DFT results

* ZrTi3Te8 [No. 166]: rVV10 volume per atom 29.7 Å³ per atom
* BaSr2CaSe4 [No. 10]: optB88-vdW volume per atom 31.3 Å³ per atom
* Ga6P2AsSb3 [P3m1], +3.6% uniaxial strain along [0001]: PET-MAD-S 1.6 (machine-learned potential) volume per atom 25.4 Å³ per atom
* MgNb2Ir3 [P4/mmm]: HISS volume per atom 15.4 Å³ per atom
* ScIn3S6 [R3]: SevenNet-l3i5 (machine-learned potential) C44 16.93 GPa, polycrystalline Poisson's ratio ν (Hill average) 0.366, longitudinal sound velocity vl (polycrystalline) 4.830 km s⁻¹, polycrystalline shear wave velocity 2.218 km s⁻¹, Debye temperature from elastic constants 263.4 K
* GaAlB2P4 [Pm], -0.8% biaxial strain in the (100) plane: r²SCAN (remark: without LO-TO splitting) top zone-centre optical mode 731 cm^-1
* Ge3C [No. 160]: GGA-PBEsol bulk elastic modulus 91 GPa
* TiWAl [No. 63], at the lattice parameters of VWAl: vdW-DF2 density of states N(E) averaged over approximately EF ± 0.2 eV 0.814 states/eV per atom
* Sc4Al3N7 [No. 160]: r2SCAN+rVV10 enthalpy of formation -1.86 eV per atom
* Cd2SnS2Te [P3m1], on the lattice of Pb2SnS2Te: r²SCAN mean nearest-neighbour distance 2.682 Å, avg. NN distance at the Cd site (6 neighbors) 3.094 Å
* yttrium orthovanadate [No. 141]: r²SCAN volume per atom 13.3 Å³ per atom; vs measured: volume 13.28 Å³/atom (diffraction)
* Al4ZrTiO10 [No. 38]: MACE-MPA-0 (machine-learned potential) (remark: without LO-TO splitting) top zone-centre optical mode 837 cm^-1
* CuAgGa4As2Te4 [No. 21]: vdW-DF2 bulk elastic modulus 36 GPa
* Cs2LiInCl6 [P-3m1], +1.5% uniaxial strain along [1-100]: GGA-PBEsol volume per atom 28.3 Å³ per atom; vs measured: unstrained Cs2LiInCl6 (R-3m): volume 28.02 Å³/atom (diffraction)
* Na2ThBr3Cl3 [No. 157]: vdW-DF2 (remark: doubtful) hole conductivity effective mass (directional harmonic mean) 2.492 m_0
* TaPt [R-3m]: HSE12s computed band gap 0.00 eV; vs measured: TaPt (phase not stated): band gap 0 eV (a metal, no gap)
* Sr2RuAlO6 [No. 225]: PBEsol+DMFT (remark: not the ground state) max. long-lived d moment (PM state) 2.290 Bohr magnetons, maximum equal-time d-shell moment 2.614 Bohr magnetons
* In2CdF4 [No. 139], +1.2% (001) biaxial strain: r2SCAN+rVV10 a 3.885 Å, c lattice constant 15.20 Å, density 6.053 g/cc, mean nearest-neighbour distance 2.366 Å, minimum first-shell coordination distance d_min of In 2.396 Å, longest In bond length in the first coordination shell 2.396 Å
* Pb3Sn2SeTe4 [No. 160]: PET-OMAD-S (machine-learned potential) Hill shear modulus 20.98 GPa, aggregate Young's modulus Y (VRH) 53.94 GPa, C11 69.92 GPa, C12 19.85 GPa, C13 36.03 GPa, C33 53.87 GPa
* BaSrTe2O8 [No. 148]: r2SCAN+D3(BJ) (remark: without LO-TO splitting) top zone-centre optical mode 814 cm^-1
* GeSiC2 [R3m], at 10 GPa: GGA-PBEsol volume per atom 11.0 Å³ per atom
* MgZn2PBr3 [Pm]: r2SCAN+rVV10 volume per atom 26.4 Å³ per atom
* AuTi2As3 [No. 115]: GGA-PBEsol C33 203.2 GPa, C44 16.38 GPa, polycrystalline Poisson's ratio ν (Hill average) 0.359
* Ca2CdWO6 [No. 146]: GGA-PBEsol enthalpy of formation -2.45 eV per atom
* TaNi2Ag [No. 123], at the lattice parameters of VNi2Ag: HSE06 lowest Γ-point phonon frequency excluding acoustic modes (imaginary reported as negative) 102.3 cm^-1
* WHf3Te8 [P-6m2]: rVV10 C33 45.81 GPa, C44 7.87 GPa, polycrystalline Poisson's ratio ν (Hill average) 0.294
* IrPS [No. 198], +3.6% strain along [001], no Poisson relaxation: SevenNet-0 (machine-learned potential) E(ε) − E(0) 15.10 meV atom⁻¹, uniaxial stress (tension positive) 8.445 GPa
* In2SrF4 [No. 139]: r2SCAN+rVV10 enthalpy of formation -2.90 eV per atom
* Zr4Mo [No. 87], at the lattice parameters of Ti4Mo: r²SCAN mean nearest-neighbour distance 2.695 Å, avg. NN distance at the Zr site (14 neighbors) 2.991 Å
* Hf4InGaN2 [No. 187]: HSE06 (remark: without LO-TO splitting) top zone-centre optical mode 541 cm^-1
* MgHgZnSe3 [No. 156], -1% (11-20) biaxial strain: AM05 computed minimum direct band gap 0.294 eV
* BaAu2SnSe4 [No. 23]: GGA-PBEsol computed band gap 0.33 eV